DFT results

compound & space group & case & functional & remark & result & lab value \\
\hline
ScCu$_2$ & I4/mmm, no. 139 & biaxially strained by -0.8% in the (001) plane & PET-MAD-S 1.6 (machine-learned potential) & - & atomic volume 14.8 Å³/atom & - \\
Be2AsI & P3m1 & - & PET-OMat-S+D3(BJ) (machine-learned potential) & - & bulk modulus B 37 GPa & - \\
Au4C2Ge & R3m & at 3 GPa & PET-OMat-S (machine-learned potential) & - & atomic volume 15.9 Å³/atom & - \\
ordered Hf$_{0.5}$Zr$_{0.5}$O$_2$ & P$\bar{4}$m2, no. 115 & +3% strain along [110], no Poisson relaxation & DFT-PBEsol & - & strain energy E$_s$ 13.86 meV/atom; uniaxial normal stress (compression negative) 13.73 GPa & - \\
InGaSeTe & R3m, no. 160 & - & DFT (LDA) & - & Voigt–Reuss–Hill shear modulus 16.67 GPa; Hill Young's modulus E$_H$ 41.95 GPa; single-crystal elastic constant C11 76.93 GPa; single-crystal elastic constant C12 22.30 GPa; single-crystal elastic constant C13 13.91 GPa & - \\
AgInPCl & P3m1, no. 156 & - & DFT-PBE & - & atomic volume 27.2 Å³/atom & - \\
RbSn$_2$N$_3$O$_{12}$ & R$\bar{3}$, no. 148 & - & MS2 & - & harmonic mean of the directional hole effective masses 2.793 m_0 & - \\
ordered W$_{0.5}$Mo$_{0.5}$Si$_2$ & P2, no. 3 & biaxially strained by +1.6% in the (010) plane & SevenNet-0 (machine-learned potential) & - & strain energy E$_s$ 4.778 meV/atom; average in-plane stress (tensile positive) 3.461 GPa & - \\
CuGeO$_2$ & P4/nmm, no. 129 & - & DFT (LDA) & doubtful: it includes the strain energy of another functional's geometry & formation energy -0.95 eV atom⁻¹ & - \\
ReSeTe & P3m1, no. 156 & - & PBE+D3(BJ) & - & magnetic moment per atom 0.03 Bohr magnetons per atom & - \\
RbLaMoO5 & P4/nmm & at 3 GPa & HSE06@PBE & - & theoretical band gap 4.88 eV & - \\
ordered WSe$_{0.5}$S$_{1.5}$ & - & 2D slab & r²SCAN+rVV10 & - & theoretical lowest direct bandgap 2.036 eV & - \\
nickelous chloride (NiCl$_2$) & - & 2D slab & rVV10 & - & magnetic moment per atom 0.66 Bohr magnetons per atom & - \\
CdTe & P63/mmc & - & DFT-PBEsol & doubtful & N(E) within ~0.4 eV of E$_F$ 0.218 states/eV per atom & - \\
Bi$_2$FeAlO$_6$ & C2/m, no. 12 & under an applied pressure of 4 GPa & DFT-PBEsol & - & atomic volume 10.8 Å³/atom & - \\
YNi$_2$Si$_2$ & I4/mmm, no. 139 & - & DFT-PBEsol & - & mass density 5.986 g/cc; average nearest-neighbor distance 2.429 angstrom; a 3.929 angstrom; c-axis lattice parameter 9.434 angstrom; average Ni-site bond length (4 nearest neighbors) 2.279 angstrom & a = 3.963, c = 9.544 Å (powder X-ray diffraction) \\
PdCoNi$_2$ & P$\bar{6}$m2, no. 187 & - & PET-OMat-S (machine-learned potential) & - & bulk modulus B 189 GPa & - \\
rock-salt mercury(II) telluride & Fm$\bar{3}$m, no. 225 & - & DFT-PBEsol & - & mass density 10.08 g/cc; average nearest-neighbor distance 3.001 angstrom; a 6.002 angstrom; shortest interatomic distance involving Hg 3.001 angstrom & HgTe (F-43m): density = 8.17 g/cm³ \\
ordered In$_{0.5}$Ga$_{0.5}$Se & P$\bar{6}$m2, no. 187 & biaxially strained by -0.8% in the (0001) plane & PBE+D3(BJ) & - & atomic volume 26.6 Å³/atom & - \\
B2 W$_{0.5}$Mo$_{0.5}$ & - & - & RPBE & without LO-TO splitting & maximum zone-center phonon frequency (no LO-TO splitting) 178 cm-1 & - \\
fluorite-type CoSi2 & Fm-3m & -0.75% biaxial strain in the (111) plane & DFT-PBEsol & without LO-TO splitting & maximum zone-center phonon frequency (no LO-TO splitting) 353 cm-1 & - \\
NaSe$_2$NbO$_7$ & Cmcm, no. 63 & - & DFT (LDA) & doubtful: it includes the strain energy of another functional's geometry & formation energy -1.86 eV atom⁻¹ & - \\
Ca$_4$ZnO$_5$ & I4/m, no. 87 & - & MACE-MPA-0 (machine-learned potential) & - & lowest Γ-point phonon frequency excluding acoustic modes (imaginary reported as negative) -131.3 cm-1 & - \\
Cd$_6$SeTe$_5$ & P2/m, no. 10 & - & rSCAN & doubtful & N(E) within ~0.4 eV of E$_F$ 0.211 states/eV per atom & - \\
Ga$_4$Al$_2$SbPAs$_4$ & C2, no. 5 & biaxially strained by -1% in the (001) plane & GFN1-xTB (tight binding) & - & strain energy E$_s$ 1.258 meV/atom; average in-plane stress (tensile positive) -0.866 GPa & - \\
MnSTe & P$\bar{6}$m2, no. 187 & - & rev-vdW-DF2 & - & atomic volume 19.3 Å³/atom & - \\
Au$_2$B$_3$ & P6$_3$/mmc, no. 194 & - & DFT (LDA) & doubtful: it includes the strain energy of another functional's geometry & formation energy 0.69 eV atom⁻¹ & - \\
GeSb$_2$S$_4$ & R$\bar{3}$m, no. 166 & - & DFT (LDA) & - & atomic volume 21.0 Å³/atom & - \\
BiSbTe$_3$ & - & 2D slab, in-plane ε$_{xx}$ = ε$_{yy}$ = -1% & PET-MAD-S 1.6 (machine-learned potential) & - & strain energy E$_s$ 1.168 meV/atom; avg. in-plane σ$_{2D}$ (tension > 0) -0.592 N/m & - \\
Bi$_2$Sb$_2$Te$_3$Se$_3$ & - & 2D slab, in-plane ε$_{xx}$ = ε$_{yy}$ = +0.8% & DFT (LDA) & - & strain energy E$_s$ 1.010 meV/atom; avg. in-plane σ$_{2D}$ (tension > 0) 0.666 N/m & - \\
KNaH4N2 & Pm & - & DFT (r2SCAN) & - & average electron effective mass 0.43 m_0 & - \\
Ba$_2$PdWO$_6$ & Fm$\bar{3}$m, no. 225 & - & DFT (LDA) & - & N(E) within ~0.2 eV of E$_F$ 0.313 states/eV per atom & - \\